Simulation summary

[MEAM (force field)] tetragonal Co5Al4 in I4/mmm, tetragonal: volume = 12.5 Å3/atom
[r2SCAN] trigonal BaScRhO6 in P-31c, trigonal, biaxially strained by -3% in the (0001) plane: volume = 15.1 Å3/atom
[rVV10] Ga4Se3S in Cm, Cm order with 44% unlike pairs: volume = 24.8 Å3/atom
[PBEsol] tetragonal Mg2Pt9Au in P4/mmm, tetragonal: volume = 15.1 Å3/atom
[PBEsol] monoclinic SnSeO5 in C2/c, monoclinic: volume = 14.4 Å3/atom
[MS-PBEl] hexagonal Cu3Ni in P63/mmc, hexagonal: volume = 11.1 Å3/atom
[N12] tetragonal Sr2AgBi in P4/mmm, tetragonal, initialized in form 1 of P4/mmm: volume = 32.0 Å3/atom
[SevenNet-0+D3(BJ) (machine-learned potential)] triclinic C22H15Cl2O6P in P1, triclinic: volume = 11.2 Å3/atom; vs observed: volume = 11.67 Å³/atom (293 K, diffraction)
[PBEsol] tetragonal V2Mn4GeSi in P4/mmm, tetragonal: volume = 11.3 Å3/atom
[r2SCAN] trigonal Cd6Ag2Ga in P-3m1, trigonal: volume = 20.1 Å3/atom
[PBEsol] trigonal LaIrCoO6 in P312, trigonal, under 8 GPa: volume = 11.9 Å3/atom
[PET-OMat-S (machine-learned potential)] Ni2Pd4Cu3In3 in P3m1: volume = 15.1 Å3/atom
[PET-MAD-S 1.6 (machine-learned potential)] InGa2Al4N7 in R3m: volume = 11.4 Å3/atom
[rev-vdW-DF2] AuSi6F5 in Cmcm: volume = 22.2 Å3/atom
[OFR2] orthorhombic Ta4Mo3Ir in Pmmm, orthorhombic, biaxially strained by +0.8% in the (001) plane: volume = 16.4 Å3/atom
[r²SCAN+D3(BJ)] ZrAs2O6F2 in P-3m1, +1.2% uniaxial strain along [0001] (remark: doubtful: it relaxed to a cell whose proportions differ from the given one's by over 8%): volume = 14.7 Å3/atom
[PET-MAD-S 1.6 (machine-learned potential)] CaTl2Bi2 in Cmcm (remark: doubtful: it relaxed to a cell whose proportions differ from the given one's by over 8%): volume = 31.4 Å3/atom
[r2SCAN] monoclinic Ba2GeS3 in C2/c, monoclinic: volume = 29.6 Å3/atom
[PBEsol] trigonal Nb3MoN2 in P3m1, trigonal: volume = 13.1 Å3/atom
[PET-OMAD-S+D3(BJ) (machine-learned potential)] Sn2N2BrI in Pmm2: volume = 21.4 Å3/atom
[HSE06] orthorhombic YZn4Ga2 in Cmmm, orthorhombic, under 5 GPa: volume = 16.5 Å3/atom
[mBEEF] hexagonal SnS (tin monosulfide) in P63mc, hexagonal: volume = 31.3 Å3/atom; vs observed: SnS (Pnma): volume = 24.19 Å³/atom (diffraction)
[OFR2] hexagonal SrPtSb in P63/mmc, hexagonal: volume = 26.4 Å3/atom
[PBEsol] Ba3Sr5Mg in Imm2: volume = 49.6 Å3/atom